compound, space group, case, functional, remark, result, measured
Pt2CuAu, I4/mmm, -, WC, -, density of states N(E) averaged over approximately EF ± 0.2 eV 0.900 states/eV per atom; Fermi-surface average of vF 3.737 10⁵ m/s, -
YCd2SbO6, R3, -, MACE-MPA-0 (machine-learned potential), -, B0 139 GPa, -
HfSi, Cmcm, -, DFT-HSE06, doubtful: it includes the strain energy of another functional's geometry, E_f -0.89 eV/atom, HfSi (Pnma): formation enthalpy = -142 kJ/mol (298 K)
Ti8PbGe3, Imm2, pressure: 2.5 GPa, r2SCAN+SOC, -, density of states N(E) averaged over approximately EF ± 0.4 eV 0.714 states/eV per atom, -
Rh2Pt, Immm, -, MACE-MPA-0 (machine-learned potential), -, average volume per atom 14.6 A^3/atom, -
SrMgLa2, Fm-3m, -, BLYP, -, density of states N(E) averaged over approximately EF ± 0.2 eV 1.117 states/eV per atom; Fermi-surface average of vF 3.188 10⁵ m/s; shear modulus (VRH average) 11.70 GPa; Hill-averaged Young's modulus 30.51 GPa; elastic constant C11 32.04 GPa; elastic constant C12 22.81 GPa, -
Ti2Nb3N5, P-6m2, -, PET-OMat-S (machine-learned potential), -, B0 288 GPa, -
MgTe, F-43m, -, B3LYP, -, "theoretical direct gap Eg,dir 3.715 eV", band gap = 3.5 eV (quoted in the Experimental column of Table 1)
In2MnSnS4, I-42m, -, MACE-MPA-0 (machine-learned potential), -, highest Gamma-point phonon wavenumber of the calculated cell 339.4 cm-1, -
MgPbSn4Se3S3, P2/m, -, DFT-HSE06, doubtful: it includes the strain energy of another functional's geometry, enthalpy of mixing ΔH_mix from the P2/m end members MgPbSn4Se6 and MgPbSn4S6 9.617 meV atom⁻¹, -
C2HgN2S2, P2_1/c, -, DFT (LDA), -, theoretical energy gap 2.28 eV, -
C2BrNO, P-1, at 3 GPa, DD-PBE0, -, theoretical energy gap 5.43 eV, -
ZnCu3, Fm-3m, -, DFT-r2SCAN, -, D_calc 8.918 g/cm3; average nearest-neighbour interatomic distance 2.492 Å; lattice parameter a 5.756 Å; mean distance d_avg of the 8 nearest atoms from the Zn site 2.492 Å, -
In2Al2GaSb4As, Imm2, -, DFT-PBEsol, -, Debye temperature from elastic constants 243.3 K, -
Ca2La4Sn2ON, I4/mmm, -, DFT-PBEsol, -, elastic constant C33 112.7 GPa; elastic constant C44 48.86 GPa; VRH Poisson's ratio 0.248; polycrystalline longitudinal elastic wave velocity vl 4.573 km s⁻¹; transverse sound velocity vt of the polycrystalline aggregate 2.647 km s⁻¹; Debye temperature from elastic constants 301.7 K, -
SnPbScI7, Cm, -, DFT-r2SCAN, -, mean distance d_avg of the 4 nearest atoms from the Sc site 2.900 Å, -
LuBiO3, R-3, pressure: 2 GPa, DFT-r2SCAN, -, theoretical energy gap 2.95 eV, -
RhAg, Pm-3m, -, DFT-r2SCAN, -, D_calc 11.18 g/cm3; average nearest-neighbour interatomic distance 2.730 Å; lattice parameter a 3.152 Å; mean distance d_avg of the 8 nearest atoms from the Ag site 2.730 Å, -
Na2CaHfTe4, P2/m, pressure: 4 GPa, DFT-HSE06, -, minimum optical phonon frequency ω_min at the Γ point (imaginary modes negative) 48.84 cm-1, -
Co3Pt6CuNi2, C2/m, -, MACE-MPA-0 (machine-learned potential), -, transverse sound velocity vt of the polycrystalline aggregate 2.414 km s⁻¹; Debye temperature from elastic constants 335.9 K, -
CsSrSb2As2, Pm, -, DFT-PBEsol, -, theoretical energy gap 0.00 eV, -
Sr3CaZn2N3Cl3, Cm, -, DFT-r2SCAN, -, shear modulus (VRH average) 28.13 GPa; Hill-averaged Young's modulus 71.19 GPa; highest Gamma-point phonon wavenumber of the calculated cell 455.5 cm-1; VRH Poisson's ratio 0.265; polycrystalline longitudinal elastic wave velocity vl 4.621 km s⁻¹; transverse sound velocity vt of the polycrystalline aggregate 2.611 km s⁻¹, -
PdNi2ZnCd2, I4mm, -, rev-vdW-DF2, doubtful: it includes the strain energy of another functional's geometry, E_f -0.15 eV/atom, -
KRbLaBiSe4, P2/m, -, vdW-DF3-opt1, -, enthalpy of mixing ΔH_mix from the P2/m end members Rb2LaBiSe4 and K2LaBiSe4 6.318 meV atom⁻¹, -
Rh2Cu3Al3, P-62m, -, SevenNet-l3i5 (machine-learned potential), -, minimum optical phonon frequency ω_min at the Γ point (imaginary modes negative) 39.82 cm-1, -
CaLaAuGa, F-43m, -, DFT (LDA), -, density of states N(E) averaged over approximately EF ± 0.2 eV 0.639 states/eV per atom; Fermi-surface average of vF 4.752 10⁵ m/s, -
BSi2As, I-42d, under biaxial strain of +0.5% in the (100) plane, DFT-r2SCAN, -, average volume per atom 16.3 A^3/atom, -
InAlPSb, Pmm2, at 1.5 GPa, TASK, -, "theoretical direct gap Eg,dir 1.199 eV", -
TiSi3C4, R3m, -, DFT-HSE06, -, average volume per atom 10.9 A^3/atom, -
Ti6PdSn, Pm-3, -, PET-MAD-S 1.6 (machine-learned potential), without LO-TO splitting, highest Γ-point phonon frequency 275 cm-1, -
CuAlTe2, Pm, pressure: 1 GPa, HSE06+D3, doubtful, average volume per atom 25.2 A^3/atom, -
RhPtCuAl, Pmmm, -, OFR2, -, average volume per atom 13.2 A^3/atom, -